First-principles data

Experimentally, PbBPO5 (P3221) has a volume of 11.55 Å³/atom (diffraction). According to r2SCAN, stillwellite-type PbBPO5 has a volume per atom of 11.9 Å³/atom.

According to PBEsol+D3(BJ), the V_In⁰ defect (site 4 of 4) in In2AlPAs2 [P1] (vs. pure elements, 24 atoms/cell) (remark: doubtful: it includes the strain energy of another functional's geometry) has an energy of formation of 3.76 eV.

According to r2SCAN, SnMoTe4 [P-6m2] (remark: doubtful) has a density of states within about 0.4 eV of the Fermi energy of 0.374 states/eV per atom.

According to r2SCAN, BaSn2O3 [Imma] has a computed band gap E_g of 0.91 eV.

Experimentally, TiO2 (Pbcn) has an optical gap of 3.18 eV (nanostructure, roughly, taken as an indirect gap, at an unstated temperature, by EELS and diffuse reflectance, on a nanocrystalline powder). At the HSE06 level, the Lu_Ti defect in columbite TiO2 (1/16 substitution) shows a computed largest energy gap near the Fermi level of 3.694 eV, a computed E_gap (HOMO-LUMO) of 0.156 eV, a total spin magnetic moment of the cell of 1 μB and a max. atomic spin moment m_s of 0.311 μB.

At the HSE06 level, substitutional vanadium on the manganese site in MnAl12 [Im-3] (1/4 substitution) (remark: doubtful: it includes the strain energy of another functional's geometry) shows an energy of substitution of -1.78 eV.

According to r²SCAN+D3(BJ)-ATM, the F_O defect in La5Si3O [Fmmm] (1/4 substitution) (remark: doubtful: the cells may differ in a second way, such as a distortion that only some of them made, so their differences needn't come from the stated change) has a density of states within about 0.4 eV of the Fermi energy of 0.777 states/eV per atom.

At the BEEF-vdW level, the Bi_V defect in L12 VCo3 (1/8 substitution) shows a density of states within about 0.4 eV of the Fermi energy of 1.168 states/eV per atom.

According to MACE-MPA-0 (machine-learned potential), CaZnO2 [P3_121] has a G_Hill of 22.16 GPa, a Hill-averaged Young's modulus of 61.79 GPa, a single-crystal elastic constant C11 of 137.9 GPa, a single-crystal elastic constant C12 of 107.2 GPa, a single-crystal elastic constant C13 of 63.79 GPa and a single-crystal elastic constant C33 of 135.7 GPa.

At the r2SCAN level, the Ni5Ga6(001) surface [Immm] (11.9 Å thick) shows a surface energy per unit area of 1.27 J m-2.

According to PBEsol, the ScHfAu4(110) surface [P4/mmm] (9.9 Å thick) has a WF of 4.54 eV.

At the PBEsol level, SrNiSi [P2_13] shows a ν (Hill average) of 0.312, a polycrystalline longitudinal elastic wave velocity v_l of 5.002 km s⁻¹, a transverse sound velocity v_t of the polycrystalline aggregate of 2.612 km s⁻¹ and an elastic Debye temperature θ_D of 319.4 K.

At the mBEEF level, the (10-10) surface of LiOsF6 [R-3] (4.6 Å film) shows a total magnetic moment per atom of 0.38 μB/atom.

In experiments on Si3N4 (P31c), the optical gap is 5.6 eV (powder, diffuse reflectance edge). According to DD-RSH-CAM, alpha-Si3N4 has a computed largest energy gap near the Fermi level of 7.359 eV and a computed E_gap (HOMO-LUMO) of 7.359 eV.

At the r²SCAN+SOC level, Hf substituting for Ta in TaW2Mo [P4/mmm] (1 in 8) (remark: doubtful: it includes the strain energy of another functional's geometry) shows an energy of substitution of 0.55 eV.

According to r2SCAN, Fe3PtNi4 [Cmmm] has a K_0 of 211 GPa.

According to HSE06, the alpha-TiCu4(100) surface (8.7 Å thick) has a density of states within about 0.2 eV of the Fermi energy of 0.417 states/eV per atom.

At the PBEsol+DMFT level, the (010) surface of Fe5Ir [Cmmm] (4.3 Å film) shows a largest local d moment surviving at long times in the paramagnet of 2.800 μB and a largest instantaneous d-shell magnetic moment of 2.930 μB.

At the WC level, the PtAu(100) surface [Cmmm] (9.7 Å thick) (remark: doubtful: it includes the strain energy of another functional's geometry) shows a surface energy per unit area of 2.02 J m-2.

At the SevenNet-l3i5 (machine-learned potential) level, the Ta4MnSi(101) surface [P4/mcc] (7.8 Å thick) shows a surface energy per unit area of 2.08 J m-2.

According to PBEsol, a neutral Si-on-Co antisite (next to 2 Hf and 6 Si) in Hf3Co2Ni2Si5 [Pmm2] (24-atom cell, from the pure elements) has an energy of formation of 0.62 eV.

According to PBEsol, Sc2SnN [R-3m] has a single-crystal elastic constant C13 of 55.48 GPa, a single-crystal elastic constant C33 of 226.8 GPa, a single-crystal elastic constant C44 of 62.85 GPa, a ν (Hill average) of 0.235, a polycrystalline longitudinal elastic wave velocity v_l of 6.209 km s⁻¹ and a transverse sound velocity v_t of the polycrystalline aggregate of 3.652 km s⁻¹.

At the TM level, the (010) surface of InAlSe2 [P-1] (10.1 Å film) shows a computed band gap E_g of 1.15 eV.

At the MACE-MPA-0 (machine-learned potential) level, Sn2HgO2Cl2 [C2/m] shows a G_Hill of 8.09 GPa, a Hill-averaged Young's modulus of 21.18 GPa, a highest Γ-point phonon frequency of the simulation cell of 455.9 1/cm, a ν (Hill average) of 0.310, a polycrystalline longitudinal elastic wave velocity v_l of 2.308 km s⁻¹ and a transverse sound velocity v_t of the polycrystalline aggregate of 1.211 km s⁻¹.